Simulation summary

formula	space group	system	functional	remark	result	observed
rhombohedral ordered Mg0.5Zn0.5O (11-20) surface	R-3m	6.1 Å thick film	HSE	-	calculated smallest valence-to-conduction band gap at the same k-point 2.511 eV	Mg0.5Zn0.5O (alloy, P63mc): band gap 4.5 eV (film)
beta-indium monoselenide	-	free-standing 2D crystal, thickness 1 layer	r2SCAN+D3(BJ)-ATM+SOC	-	E_vac − E_VBM 6.20 eV	-
triclinic Sb2SeTe2	P1	O_{i}^{0} center, 30-atom simulation cell, with respect to the elemental phases	PBE+D3	doubtful: it includes the strain energy of another functional's geometry	E_form -0.44 eV	-
Cd2ZnTe3	I-4m2	(100) surface, 6.8 Å film	GGA-PBE	-	calculated band gap 1.48 eV	-